DFT results

compound & symmetry & theory & remark & result & measured \\
\hline
orthorhombic BaHgGeSe$_{4}$ & Ama2 & r2SCAN and r2SCAN+rVV10 & - & optical permittivity ε$_{opt}$ 6.32; ε$_{ionic}$ 6.85; refractive index 2.51; optical birefringence 0.391; below-gap reflectance 0.186; electronic polarisability 31.9 Å³ per formula unit & - \\
BaRh2O6 & P-31m & HSE06 & - & optical permittivity ε$_{opt}$ 9.78; refractive index 3.13; optical birefringence 1.615; below-gap reflectance 0.266; electronic polarisability 23.6 Å³ per formula unit & - \\
orthorhombic MnSiPO & Pmc2$_{1}$ & HSE06 & - & optical permittivity ε$_{opt}$ 10.3; refractive index 3.21; optical birefringence 0.969; below-gap reflectance 0.276; electronic polarisability 11.8 Å³ per formula unit & - \\
orthorhombic potassium sodium indium arsenide (K$_{2}$NaInAs$_{2}$) & Ibam & HSE06 & - & optical permittivity ε$_{opt}$ 6.47; refractive index 2.54; optical birefringence 0.423; below-gap reflectance 0.190; electronic polarisability 26.6 Å³ per formula unit & - \\
rhombohedral barium strontium ruthenium oxide (BaSrRu$_{2}$O$_{8}$) & R-3 & r2SCAN and HSE06 & - & optical permittivity ε$_{opt}$ 3.44; refractive index 1.86; optical birefringence 0.081; below-gap reflectance 0.090; electronic polarisability 20.9 Å³ per formula unit; wavenumber of the highest-lying longitudinal polar phonon 845 cm-1 & - \\
triclinic MnV$_{3}$(PO$_{4}$)$_{6}$ & P1 & HSE06 & - & optical permittivity ε$_{opt}$ 4.30; refractive index 2.07; optical birefringence 0.063; below-gap reflectance 0.122; electronic polarisability 52.6 Å³ per formula unit & - \\
orthorhombic barium calcium cadmium antimonide (BaCaCdSb$_{2}$) & Cmc2$_{1}$ & r2SCAN and r2SCAN+rVV10 & - & optical permittivity ε$_{opt}$ 10.6; ε$_{ionic}$ 7.18; refractive index 3.25; optical birefringence 0.090; below-gap reflectance 0.280; electronic polarisability 29.8 Å³ per formula unit & - \\
monoclinic gallium titanium fluoride (Ga$_{2}$TiF$_{8}$) & C2/m & HSE06 & - & optical permittivity ε$_{opt}$ 2.76; refractive index 1.66; optical birefringence 0.143; below-gap reflectance 0.062; electronic polarisability 12.9 Å³ per formula unit & - \\
monoclinic C$_{6}$H$_{12}$MnN$_{8}$O$_{2}$ & C2/c & HSE06 & - & optical permittivity ε$_{opt}$ 2.77; refractive index 1.67; optical birefringence 0.332; below-gap reflectance 0.062; electronic polarisability 24.3 Å³ per formula unit & - \\
monoclinic BiCrO$_{4}$F & C2/m & r²SCAN & - & optical permittivity ε$_{opt}$ 4.28; ε$_{ionic}$ 17.7; refractive index 2.07; optical birefringence 0.111; below-gap reflectance 0.121; electronic polarisability 14.0 Å³ per formula unit & - \\
Pr5C2Cl9 & P-1 & HSE06 & - & optical permittivity ε$_{opt}$ 4.71; refractive index 2.17; optical birefringence 0.241; below-gap reflectance 0.136; electronic polarisability 51.5 Å³ per formula unit & - \\
tetragonal magnesium gold oxide (MgAu$_{2}$O$_{4}$) & I4$_{1}$/a & HSE06 & - & optical permittivity ε$_{opt}$ 6.12; refractive index 2.47; optical birefringence 0.308; below-gap reflectance 0.180; electronic polarisability 12.5 Å³ per formula unit & - \\
monoclinic trirutile CrTa$_{2}$O$_{6}$ & - & HSE06 & - & optical permittivity ε$_{opt}$ 5.63; refractive index 2.37; optical birefringence 0.043; below-gap reflectance 0.166; electronic polarisability 15.1 Å³ per formula unit & - \\
monoclinic SrCF & C2/m & r²SCAN & - & optical permittivity ε$_{opt}$ 2.71; ε$_{ionic}$ 4.60; refractive index 1.65; optical birefringence 0.082; below-gap reflectance 0.060; electronic polarisability 4.60 Å³ per formula unit & - \\
Ni5O8 & C2/m & PBEsol+U & - & optical permittivity ε$_{opt}$ 10.5; ε$_{ionic}$ 2.96; refractive index 3.24; optical birefringence 0.528; below-gap reflectance 0.279; electronic polarisability 22.5 Å³ per formula unit & - \\
cubic aluminium trifluoride & Pm-3m & HSE06 & - & optical permittivity ε$_{opt}$ 1.83; refractive index 1.35; optical birefringence 0.000; below-gap reflectance 0.023; electronic polarisability 2.41 Å³ per formula unit & AlF3 (R-3c): refractive index 1.38 (at 589 nm) \\
W2CuYO8 & P-1 & HSE06 & - & optical permittivity ε$_{opt}$ 4.36; refractive index 2.09; optical birefringence 0.198; below-gap reflectance 0.124; electronic polarisability 19.5 Å³ per formula unit & - \\
BaGe4O9 & P321 & HSE06 & - & optical permittivity ε$_{opt}$ 3.12; refractive index 1.77; optical birefringence 0.019; below-gap reflectance 0.077; electronic polarisability 18.4 Å³ per formula unit & refractive index 1.783 (at 589 nm, along c, polarizing microscope) \\
Rb2CuV2O4(PO4)2 & P21/c & r2SCAN and HSE06 & - & optical permittivity ε$_{opt}$ 2.88; ε$_{ionic}$ 5.16; refractive index 1.70; optical birefringence 0.042; below-gap reflectance 0.067; electronic polarisability 24.8 Å³ per formula unit & - \\
tetragonal strontium copper oxide (SrCu$_{2}$O$_{4}$) & I4$_{1}$/a & r²SCAN & - & optical permittivity ε$_{opt}$ 7.87; ε$_{ionic}$ 3.42; refractive index 2.81; optical birefringence 0.785; below-gap reflectance 0.225; electronic polarisability 13.9 Å³ per formula unit & - \\
LaYTi2O6 & Pmc21 & r2SCAN+U and HSE06 & - & optical permittivity ε$_{opt}$ 4.98; ε$_{ionic}$ 16.5; refractive index 2.23; optical birefringence 0.056; below-gap reflectance 0.145; electronic polarisability 16.5 Å³ per formula unit & - \\
triclinic bismuth copper vanadium oxide (Bi$_{4}$Cu$_{3}$V$_{2}$O$_{14}$) & P-1 & HSE06 & - & optical permittivity ε$_{opt}$ 4.98; refractive index 2.23; optical birefringence 0.133; below-gap reflectance 0.145; electronic polarisability 42.0 Å³ per formula unit & - \\
monoclinic gallium aluminum telluride (Ga$_{2}$AlTe$_{3}$) & C2/m & HSE06 & - & optical permittivity ε$_{opt}$ 7.84; refractive index 2.80; optical birefringence 0.336; below-gap reflectance 0.224; electronic polarisability 30.7 Å³ per formula unit & - \\
trigonal Sr$_{10}$O(PO$_{4}$)$_{6}$ & P3 & r²SCAN & has imaginary modes & optical permittivity ε$_{opt}$ 2.78; refractive index 1.67; optical birefringence 0.001; below-gap reflectance 0.062; electronic polarisability 53.0 Å³ per formula unit; wavenumber of the highest-lying longitudinal polar phonon 1111 cm-1 & - \\